Simulation summary

According to PBE+D4, body-centered tetragonal indium metal (+1.5% biaxial strain parallel to (110)) (remark: doubtful) has an energy difference ΔE with respect to the unstrained lattice of 0.837 meV atom⁻¹.
At the LDA level, GaBP2 (P-4m2) shows a harmonic average of the effective mass of holes over crystal directions of 0.240 m0.
According to r2SCAN, vacancy-ordered double perovskite rubidium chloroplatinate (Fm-3m) has a computed direct gap E<sub>g</sub>,dir of 2.111 eV.
According to HSE06@PBE, Li2O (Fm-3m) has a computed electronic band gap of 6.7 eV. As measured, it has a band gap of 8.0 eV.
At the MEAM (force field) level, Li (Im-3m) (-2.25% biaxial strain in the (111) plane) shows an average in-plane stress (tensile positive) of -0.320 GPa.
According to r2SCAN, rocksalt hafnium(IV) carbide (Fm-3m) (+1.5% shear deformation between [001] and [110]) (remark: without LO-TO splitting) has a highest optical phonon frequency at Γ of 425 cm⁻¹.
According to r2SCAN, bcc wolfram (-2% biaxial strain parallel to (111)) has a DOS near E<sub>F</sub> (about ±0.2 eV) of 0.403 states/eV per atom, an average v<sub>F</sub> of 8.697 10⁵ m/s, a ħω_p (directional average) of 7.758 eV, an unscreened plasma energy in the basal plane of 7.762 eV, a bare c-axis plasma frequency ω<sub>p</sub>,c of 7.751 eV and a direction-averaged resistivity scaling figure of merit (ρ<sub>0λ</sub>) of 8.509 10⁻¹⁶ Ω m². Measurements on W (Im-3m) find a product of resistivity and mean free path of 10.1 10⁻¹⁶ Ω m² (film, by Fuchs' model, Fuchs-Sondheimer fit of resistivity against thickness). Measurements on unstrained W (Im-3m) find a plasma energy of 6.2 eV (295 K, Drude fit), a plasma energy of 6.41 eV (Drude fit by eye to infrared optical constants) and a plasma energy of 6.4 eV.
At the rev-vdW-DF2 level, BN (boron nitride) (Fmm2) (under 4 GPa) shows a first-shell B bond distance (max.) of 1.445 Å and a relative volume change of -7.972 %.
At the PBE+D3(BJ) level, InAlNSb (R3m) shows a DOS near E<sub>F</sub> (about ±0.2 eV) of 0.221 states/eV per atom.
At the PBEsol level, hcp metallic silver (ε_[1-100] = +1%, uniaxial) shows a resistivity ρ at 300 K of 2 micro-ohm cm. Experiment gives unstrained Ag (fcc, Fm-3m) a resistivity of 1.63 μΩ cm.
According to LAK, rocksalt scandium(III) nitride (-3.6% biaxial strain parallel to (001)) has a computed electronic band gap of 0.3 eV. When unstrained ScN (Fm-3m) is measured, the band gap is 0.9 eV.
At the B3LYP level, α-germanium(II) telluride (R3m) (+1% biaxial strain parallel to (0001)) shows a computed direct gap E<sub>g</sub>,dir of 1.582 eV.